In experiments on Al2Cu (I4/mcm), a = 6.052, c = 4.87 Å (tetragonal) and the density is 4.34 g/cm³ (θ, tetragonal).
Q: What does DFT (PBEsol) give for C16 Al$_2$Cu?
A: The lattice constant a is 6.005 Å, the lattice constant c is 4.841 Å, the density is 4.470 g/cm³, the mean distance to the nearest neighbour is 2.515 Å, the shortest distance from Al to its first shell of neighbours is 2.563 Å and the longest distance from Al to its first shell of neighbours is 3.195 Å.

Task: estimate the r2SCAN meta-GGA result for Al$_2$O$_6$SrZr (No. 123) (under 8 GPa pressure).
Answer: lattice constant a 3.643 Å, lattice constant c 7.289 Å, density 5.644 g/cm³, mean distance to the nearest neighbour 1.959 Å, shortest distance from Al to its first shell of neighbours 1.805 Å and longest distance from Al to its first shell of neighbours 1.840 Å

Task: estimate the DFT (PBE) result for As$_2$BeSn (No. 160).
Answer: lattice constant a 4.006 Å, lattice constant c 19.81 Å, density 5.021 g/cm³ and mean distance to the nearest neighbour 2.410 Å

Task: estimate the PBE+D3(BJ) result for ordered InTe0.5Se0.25S0.25 (P3m1) (ε_biax = -3% in the (0001) plane).
Answer: lattice constant a 4.024 Å, lattice constant c 17.30 Å, density 5.650 g/cm³, mean distance to the nearest neighbour 2.699 Å, shortest distance from Se to its first shell of neighbours 2.659 Å and longest distance from Se to its first shell of neighbours 2.659 Å

Task: estimate the PBE+U result for Gd2GeSi3 (Pnma).
Answer: lattice constant a 8.609 Å, lattice constant b 6.097 Å and lattice constant c 9.513 Å

Task: estimate the DFT (PBEsol) result for Mg$_3$S$_4$Zn (No. 166) (under 6 GPa pressure).
Answer: lattice constant a 3.561 Å, lattice constant c 34.84 Å, density 3.470 g/cm³, mean distance to the nearest neighbour 2.509 Å and mean distance from the S site to its 6 nearest neighbours 2.517 Å

When unstrained BN (wurtzite, P63mc) is measured, a = 2.56, c = 4.23 Å and the density is 3.48 g/cm³ (300 K).
Q: What does DFT (PBE) give for w-BN (No. 186) (-1.2% strain applied along the [1$\bar{1}$00] axis)?
A: The lattice constant a is 2.533 Å, the lattice constant c is 4.228 Å, the density is 3.484 g/cm³, the mean distance to the nearest neighbour is 1.554 Å, the shortest distance from B to its first shell of neighbours is 1.554 Å and the longest distance from B to its first shell of neighbours is 1.583 Å.

In experiments on Cu2S (tetragonal, P41212), the density is 5.93 g/cm³ (quenched high-pressure form, specific gravity). In experiments on unstrained Cu2S (P43212), a = 3.996, c = 11.287 Å (diffraction).
Q: What does r2SCAN meta-GGA give for tetragonal chalcocite (Cu$_2$S) (+0.5% strain applied along the [110] axis)?
A: The lattice constant a is 4.066 Å, the lattice constant c is 10.58 Å, the density is 6.047 g/cm³, the mean distance to the nearest neighbour is 2.274 Å, the shortest distance from Cu to its first shell of neighbours is 2.273 Å and the longest distance from Cu to its first shell of neighbours is 2.733 Å.

Q: What does DFT (PBE) give for GeNb$_3$SnV$_3$ (No. 25) (-1.6% strain applied along the [010] axis)?
A: The lattice constant a is 5.108 Å, the lattice constant b is 5.053 Å, the lattice constant c is 5.030 Å, the density is 7.966 g/cm³, the mean distance to the nearest neighbour is 2.525 Å and the shortest distance from Sn to its first shell of neighbours is 2.821 Å.

Q: What does r2SCAN meta-GGA give for Mg$_2$O$_2$PSc (No. 139)?
A: The lattice constant a is 3.839 Å, the lattice constant c is 11.03 Å, the density is 3.197 g/cm³, the mean distance to the nearest neighbour is 2.153 Å, the shortest distance from O to its first shell of neighbours is 2.011 Å and the longest distance from O to its first shell of neighbours is 2.159 Å.

Q: What does PBE+U give for PdGd2Tb (Pnma, #62)?
A: The lattice constant a is 7.145 Å, the lattice constant b is 9.914 Å and the lattice constant c is 6.487 Å.

Q: What does r²SCAN+D3(BJ) give for MoS$_8$Ta$_2$W (No. 8) (+1.6% equibiaxial strain in (001))?
A: The lattice constant a is 25.45 Å, the lattice constant b is 3.304 Å, the lattice constant c is 5.620 Å, the density is 6.497 g/cm³, the mean distance to the nearest neighbour is 2.423 Å and the shortest distance from W to its first shell of neighbours is 2.407 Å.

Task: estimate the DFT (PBEsol) result for Al$_2$NiRh (No. 123).
Answer: lattice constant a 2.930 Å, lattice constant c 5.811 Å, density 7.173 g/cm³, mean distance to the nearest neighbour 2.513 Å, shortest distance from Al to its first shell of neighbours 2.495 Å and longest distance from Al to its first shell of neighbours 3.030 Å

Q: What does DFT (PBEsol) give for TaMnB4 (R3m) (+1% biaxial strain in the (0001) plane)?
A: The lattice constant a is 3.025 Å, the lattice constant c is 19.97 Å, the density is 8.785 g/cm³, the mean distance to the nearest neighbour is 1.915 Å, the shortest distance from B to its first shell of neighbours is 1.747 Å and the longest distance from B to its first shell of neighbours is 2.036 Å.

Task: estimate the DFT (PBEsol) result for MoN$_2$Zr (No. 187) (+2% equibiaxial strain in (0001)).
Answer: lattice constant a 2.996 Å, lattice constant c 5.758 Å, density 7.981 g/cm³, mean distance to the nearest neighbour 2.210 Å, shortest distance from Zr to its first shell of neighbours 2.339 Å and longest distance from Zr to its first shell of neighbours 2.339 Å

Task: estimate the PBE+U result for Na4SbCoO5 (Cmcm, #63).
Answer: lattice constant a 10.08 Å, lattice constant b 5.842 Å and lattice constant c 10.53 Å